| Crystal | Space group | System | expt. | Theory | Remark | Result |
|---|---|---|---|---|---|---|
| MgCdZn2O4 | Amm2 | - | - | GW (G0W0@PBE) | - | computed E$_g$ (direct) 1.606 eV |
| TiSi$_2$O$_6$ | C222, #21 | biaxial ε$_∥$ = -1.5%, (100) plane | - | DFT-PBEsol | - | reciprocal of the direction-averaged inverse hole effective mass 2.100 m0; strain energy per atom 3.601 meV/atom; avg. in-plane stress (+ = tension) -2.294 GPa |
| SrMgSeTe | R3m, #160 | in the unit cell of BaMgSeTe | - | DFT-PBE | without LO-TO splitting | highest phonon wavenumber at q = 0 (without LO–TO splitting) 206 cm-1 |
| B20 MnSi | P213 | +3% biaxial strain in the (111) plane | unstrained MnSi (B20, P213): ordered moment = 0.4 μB (for Mn, approximate, low-temperature helical phase) | rSCAN | - | mean density of states in a window of roughly ±0.2 eV centred on E$_F$ 0.313 states/eV per atom; spin polarization around the Fermi energy -47.61 %; maximum spin magnetic moment on a single atom 2.366 μ_B |
| Hf$_2$TiCN$_2$ | Imm2, #44 | - | - | DFT-r2SCAN | - | maximum distance from N to its first-shell neighbors 2.268 angstrom |
| MgZnTe$_2$ | R3m, #160 | ε_[11$\bar{2}$0] = -0.5%, uniaxial | - | HSE06@PBE | - | computed E$_g$ (direct) 2.163 eV |
| Hg$_2$SSe | P3m1, #156 | - | - | PET-OMat-S (machine-learned potential) | - | lowest zone-center optical phonon frequency (negative if imaginary) 20.50 cm-1 |
| Pr$_5$Mn$_{11}$Ni$_6$ | Cmmm, #65 | - | - | DFT-PBE | - | formation energy from the elements 0.10 eV per atom |
| ScGa$_2$In$_3$N$_6$ | C2/m, #12 | ε_[001] = +1%, uniaxial | - | DFT-PBEsol | - | reciprocal of the direction-averaged inverse hole effective mass 0.603 m0; strain energy per atom 0.987 meV/atom; uniaxial stress (tension positive) 2.908 GPa |
| BaSrTi2O6 | P4/mmm | +1.2% uniaxial strain along [100] | - | DFT-r2SCAN | - | CBM effective mass 0.62 m0 |
| Na$_2$VAlO$_4$ | C2/m, #12 | spin-polarized, FM | - | DFT-PBE | - | formation energy from the elements -2.26 eV per atom |
| In$_3$GaAl$_2$P$_6$ | P3m1, #156 | +2.25% [11$\bar{2}$0]/[0001] shear strain | - | DFT-PBEsol | - | mean NN distance 2.423 angstrom; shortest bond length from Al to its first coordination sphere 2.354 angstrom; maximum distance from Al to its first-shell neighbors 2.430 angstrom |
| Ta$_5$VC$_6$ | P$\bar{3}$m1, #164 | ε_[11$\bar{2}$0] = +3%, uniaxial | - | DFT-PBE | - | mean density of states in a window of roughly ±0.4 eV centred on E$_F$ 0.379 states/eV per atom; strain energy per atom 13.40 meV/atom; uniaxial stress (tension positive) 13.58 GPa |
| In2Te3 | - | sheet, +2% biaxial strain in its plane | - | SevenNet-l3i5 (machine-learned potential) | - | strain energy per atom 4.196 meV/atom; mean in-plane stress (σ$_{xx}$ + σ$_{yy}$)/2 (negative in compression) 1.020 N/m |
| SiGe | R3m, #160 | biaxial ε$_∥$ = +1.6%, (0001) plane | Si0.5Ge0.5 (diamond-type random alloy, Fd-3m): highest zone-centre phonon = 490 cm⁻¹ (film, 300 K, Raman scattering) | GFN1-xTB (tight binding) | without LO-TO splitting | highest phonon wavenumber at q = 0 (without LO–TO splitting) 385 cm-1 |
| K2NiF4-type Sr$_2$SnO$_4$ | I4/mmm, #139 | biaxial ε$_∥$ = +1%, (100) plane | - | DFT-PBEsol | - | CBM effective mass 0.35 m0 |
| BaAlSiH | P3m1, #156 | (10$\bar{1}$0) plane strained biaxially by +3%, remaining dimensions unchanged | - | PET-OMAD-S+D3(BJ) (machine-learned potential) | - | strain energy per atom 12.71 meV/atom; avg. in-plane stress (+ = tension) 3.276 GPa |
| AlSc2N3 | C2/m | C2/m order with 50% unlike pairs | - | DFT-PBE | - | formation energy from the elements -1.58 eV per atom |
| Ga5Al3N8 | Cm | -2% uniaxial strain along [001] | - | PET-OMat-S (machine-learned potential) | - | strain energy per atom 3.646 meV/atom; uniaxial stress (tension positive) -5.110 GPa |
| MoS$_2$ | - | 2D sheet, uniaxially strained by +0.75% along a shortest lattice vector | - | DFT-PBEsol | - | strain energy per atom 0.555 meV/atom; σ$_{2D}$ (uniaxial, tensile positive) 0.967 N/m |
| HfCrSb$_2$ | P$\bar{3}$m1, #164 | - | - | DFT-PBE | not the ground state | mean density of states in a window of roughly ±0.2 eV centred on E$_F$ 0.626 states/eV per atom; average v$_F$ 3.460 10⁵ m/s; spin polarization around the Fermi energy 27.19 %; maximum spin magnetic moment on a single atom 2.701 μ_B |
| LaIn$_3$ | Pm$\bar{3}$m, #221 | - | - | PET-OMat-S (machine-learned potential) | - | volume 27.6 A^3/atom |
| Sc4AlInN6 | Pm | - | - | DFT-PBEsol | - | volume 10.9 A^3/atom |
| RuIn$_3$ | P4$_2$/mnm, #136 | ε_[001] = +3%, uniaxial | - | DFT-r2SCAN | - | reciprocal of the direction-averaged inverse hole effective mass 0.324 m0; strain energy per atom 5.034 meV/atom; uniaxial stress (tension positive) 2.459 GPa |